MgSb2O6 (space group P42/mnm), +1.5% biaxial strain in the (001) plane / revPBE+D3(BJ) / computed smallest valence-to-conduction band gap at the same k-point: 1.050 eV; vs experimental value: unstrained MgSb2O6 (P42/mnm): optical gap 4.05 eV (the middle of three measurements from 3.86 to 4.3 eV, at an unstated temperature)
HfWMo2N4 (space group C2/m) / SevenNet-l3i5 (machine-learned potential) / cell volume per atom: 11 Å³ per atom
Dy2Mn2O7 (space group Fd-3m) / PBE+U / E_f: -2.9 eV per atom
Al4TeSeS2 (space group R3m) / PBE+D3(BJ) / E_f: -0.6 eV per atom
GaS, 2D form, ε_biax = +3.6% in plane / DFT (PBE) / average nearest-neighbor distance: 2.412 Å / out-of-plane distance between the outermost atoms: 4.518 Å / minimum distance from Ga to its nearest neighbors: 2.412 Å / largest Ga–ligand distance in the first coordination shell: 2.473 Å
MgCdZn2O4 (space group P1), P1 order with 73% unlike pairs / PBE+D3(BJ) (remark: doubtful: it includes the strain energy of another functional's geometry) / E_f: -1.6 eV per atom
AgGaSSe (space group Pm), -0.75% biaxial strain in the (010) plane / PBE+D3(BJ) / mean biaxial stress (tension positive): -0.919 GPa
PbPd3Te4 (space group Pmmm) / DFT (LDA) / density ρ: 7.493 g/cc / average nearest-neighbor distance: 2.641 Å / length of lattice vector a: 3.923 Å / length of lattice vector b: 3.988 Å / c: 14.69 Å / average distance from the Te site to its first coordination shell: 2.583 Å
Au (space group Im-3m) / PBE+D3 (remark: doubtful) / density of states within about 0.2 eV of the Fermi energy: 0.284 states/eV per atom / ⟨vF⟩: 14.06 10⁵ m/s
HfSiC2 (space group P3m1) / PET-OMat-S (machine-learned potential) / elastic stiffness c44: 19.96 GPa / ν (Hill average): 0.354
KBiSn2O6 (space group P4/mmm) / MACE-MPA-0 (machine-learned potential) / cell volume per atom: 14 Å³ per atom
BiSbO4 (space group P21/c), (001) biaxial strain, ε∥ = -4.5%, ε⊥ = 0 / PBE+D3(BJ) / hole effective mass mh* harmonically averaged over directions: 1.258 mₑ
Ba2ZrTiO6 (space group P4/mmm) / LAK / hole effective mass mh* harmonically averaged over directions: 1.276 mₑ
In3P2As (space group P3m1), +1.5% biaxial strain in the (0001) plane / GFN1-xTB (tight binding) / ΔE vs. the undeformed cell: 3.951 meV/atom / mean biaxial stress (tension positive): 1.547 GPa
PbZrO2Se (space group P4/mmm) / MACE-MPA-0 (machine-learned potential) / shear modulus (VRH average): 45.28 GPa / Young's modulus (Voigt–Reuss–Hill average): 118.2 GPa / elastic stiffness c11: 244.1 GPa / elastic stiffness c12: 93.83 GPa / elastic stiffness c13: 35.19 GPa / elastic stiffness c33: 143.8 GPa
CoAg (space group P-6m2), spins ferromagnetic / DFT (PBEsol) / density of states within about 0.4 eV of the Fermi energy: 1.142 states/eV per atom / spin polarisation near the Fermi level: -73.47 % / largest atomic spin magnetic moment: 1.777 μB
NiCuAl4 (space group P4/mmm) / revPBE / density of states within about 0.2 eV of the Fermi energy: 0.361 states/eV per atom
Al2B3N3P2 (space group Cm), under 20 GPa pressure / DFT (LDA) / computed electronic band gap: 0.4 eV
Cs3Cl2Br (space group P-6m2) / DFT (PBE) / elastic stiffness c33: 24.67 GPa / elastic stiffness c44: 5.79 GPa
ZnSc2PbO6 (space group P-6m2) / DFT (PBE) / cell volume per atom: 13 Å³ per atom
ordered Ge0.25Si0.75O2 (space group P3), +1.6% uniaxial deformation along [0001] / PBE+D3(BJ) / hole effective mass mh* harmonically averaged over directions: 1.937 mₑ
TiGeO4 (space group P-421m) / DFT (r2SCAN) / cell volume per atom: 10 Å³ per atom
IrCuAl2 (space group P4/mmm), at 4 GPa / DFT (PBE) / density of states within about 0.2 eV of the Fermi energy: 0.270 states/eV per atom / ⟨vF⟩: 7.114 10⁵ m/s
ordered Si1.5Ge0.5C (space group P3m1), under 4 GPa pressure / GFN1-xTB (tight binding) / computed electronic band gap: 0.0 eV
ZrNbRu2Si2 (space group Pm), under 8 GPa pressure / DFT (r2SCAN) / length of lattice vector a: 6.488 Å / length of lattice vector b: 3.705 Å / c: 11.07 Å / density ρ: 8.284 g/cc / average nearest-neighbor distance: 2.512 Å / minimum distance from Nb to its nearest neighbors: 2.633 Å
Hf2ZrTiO8 (space group Cmm2), -3% uniaxial strain along [100], other dimensions held / PET-MAD-S 1.6 (machine-learned potential) / ΔE vs. the undeformed cell: 16.54 meV/atom / uniaxial stress (tension positive): -15.20 GPa
PdNiGe2 (space group Pmc21), -2.25% strain along [010], no Poisson relaxation / DFT (PBEsol) / density of states within about 0.2 eV of the Fermi energy: 0.246 states/eV per atom / ΔE vs. the undeformed cell: 5.737 meV/atom / uniaxial stress (tension positive): -5.058 GPa
ordered Sn0.5Si0.5O2 (space group P63) / DFT (PBE) / computed electronic band gap: 3.0 eV
ordered CdSe0.4Te0.6 (space group I-4m2) / DFT (PBEsol) / E_f: -0.4 eV per atom
Li2SbVO6 (space group R-3) / DFT (PBEsol) / lowest Γ-point phonon frequency excluding acoustic modes (imaginary reported as negative): 146.5 1/cm
InGaN2 (space group P3m1), P3m1 order with 38% unlike pairs / DFT (PBEsol) / E − E(P3m1 order, 25% unlike pairs): -0.226 meV/atom
CoCuIn2 (space group P-6m2), under 6 GPa pressure / DFT (PBEsol) / net magnetization: 0.2 μB per atom